Within DFT (r2SCAN), FeTe [P63/mmc] is found to have a density of states within about 0.2 eV of the Fermi energy of 0.852 states/eV per atom, a mean carrier speed at the Fermi energy of 3.579 10⁵ m/s, a spin polarization near the Fermi level of -42.65 % and a maximum spin magnetic moment on a single atom of 2.846 μB. In the lab, FeTe (P4/nmm) shows an ordered moment of 2 μB (for Fe, approximate, slightly off-stoichiometric).
Within DFT (LDA), ZnTlSbBr6 [P312] is found to have an electron band mass of 1.12 m_0.
Within r2SCAN+D3(BJ), AsS2 [C2/m] is found to have an electron band mass of 0.61 m_0.
AlGaRh2Fe2Ti2 [P-4m2] was studied in DFT-PBEsol, where its E_f equals -0.74 eV/atom.
Al4AgPt2Ni [Pmmm] was studied in hybrid DFT (HSE06), where its calculated band gap equals 0.00 eV.
Within HSE06+D3(BJ), C14H16P2S6 [P-1] (at 4 GPa) is found to have a calculated smallest valence-to-conduction band gap at the same k-point of 0.955 eV.
Fe2Y4Mg3 [P2/m] was studied in MACE-MPA-0 (machine-learned potential), where its K0 equals 40 GPa.
In4AuIrCaSr [P1] was studied in DFT-PBEsol, where its volume equals 23.3 Å³/atom.
Within B3PW91, C18H10Se4 [P-1] (on the lattice of C18H10Te4) is found to have a calculated band gap of 1.28 eV.
CuPt5P [P4/mmm] (+1.5% biaxial strain in the (001) plane, other dimensions held) was studied in vdW-DF-C09, where its density of states within about 0.2 eV of the Fermi energy equals 0.810 states/eV per atom, its elastic strain energy equals 10.80 meV per atom and its half-trace of the in-plane stress tensor (compression negative) equals 7.138 GPa.
Within DFT (LDA), W [Fd-3m] (+2.25% biaxial strain in the (001) plane) is found to have a volume of 16.3 Å³/atom. Measurements on unstrained W (Im-3m) find a volume of 15.85 Å³/atom (298 K, diffraction).
Al6Se5S [P3m1] was studied in TASK, where its hole conductivity effective mass (directional harmonic mean) equals 0.763 m_0.
C17H13F3O5S [P-1] (at 2 GPa) was studied in r2SCAN+D3(BJ), where its volume equals 8.9 Å³/atom. Experimentally, C17H13F3O5S (P-1) at ambient pressure has a volume of 10.85 Å³/atom (273 K, diffraction).
Within AM05, Al2PdRhFe2Ti2 [P-4m2] (remark: doubtful) is found to have a magnetic moment per atom of 0.00 μB/atom.
Fe2Mn4GeSi [P-4m2] (-3.6% biaxial strain in the (001) plane) was studied in TM (remark: doubtful), where its magnetic moment per atom equals 0.50 μB/atom.
Within AM05, δ-SnAu [P63/mmc] (+0.75% uniaxial strain along [0001]) is found to have a density of states within about 0.2 eV of the Fermi energy of 0.332 states/eV per atom and a mean carrier speed at the Fermi energy of 11.68 10⁵ m/s.